trigonal Al3Pt2 [P-3m1]
functional: optB88-vdW
remark: without LO-TO splitting
maximum zone-center phonon frequency (no LO-TO splitting): 339 cm^-1

cubic Co3S4V [P-43m]
functional: BEEF-vdW
remark: without LO-TO splitting
maximum zone-center phonon frequency (no LO-TO splitting): 455 cm^-1

cubic NiGe (nickel germanide) [P2_13]
functional: SevenNet-0 (machine-learned potential)
remark: without LO-TO splitting
maximum zone-center phonon frequency (no LO-TO splitting): 243 cm^-1

tetragonal Mn2ScSi2 [I4/mmm]
functional: HSE06
remark: doubtful; without LO-TO splitting
maximum zone-center phonon frequency (no LO-TO splitting): 497 cm^-1

monoclinic Li2S5Sr2Th [C2/m]
functional: SG4
remark: without LO-TO splitting
maximum zone-center phonon frequency (no LO-TO splitting): 411 cm^-1

monoclinic Cd5MgTe7Zn [Cm], pressure: 1 GPa
functional: GGA-PBEsol
remark: without LO-TO splitting
maximum zone-center phonon frequency (no LO-TO splitting): 262 cm^-1

orthorhombic B4NiTi [Cmmm]
functional: GGA-PBEsol
remark: without LO-TO splitting
maximum zone-center phonon frequency (no LO-TO splitting): 1074 cm^-1

zinc-blende cadmium sulfide, +2% (111) biaxial strain
functional: r²SCAN
remark: without LO-TO splitting
maximum zone-center phonon frequency (no LO-TO splitting): 221 cm^-1
observed: CdS (F-43m): highest zone-centre phonon = 246 cm⁻¹ (film, 4.1 nm, 100 K, in situ resonant Raman)

NbTiS3Te [P3m1]
functional: rVV10
remark: without LO-TO splitting
maximum zone-center phonon frequency (no LO-TO splitting): 377 cm^-1

orthorhombic Hg2MgSe5Zn2 [Imm2]
functional: GGA-PBEsol
remark: without LO-TO splitting
maximum zone-center phonon frequency (no LO-TO splitting): 310 cm^-1

monoclinic AgAuGa4In2La2 [C2], under biaxial strain of +1.6% in the (001) plane, other dimensions fixed
functional: PET-OMat-S (machine-learned potential)
remark: without LO-TO splitting
maximum zone-center phonon frequency (no LO-TO splitting): 205 cm^-1

Tl2Pb2S3 [C2/m], +1% biaxial strain in the (001) plane
functional: rVV10
remark: without LO-TO splitting
maximum zone-center phonon frequency (no LO-TO splitting): 233 cm^-1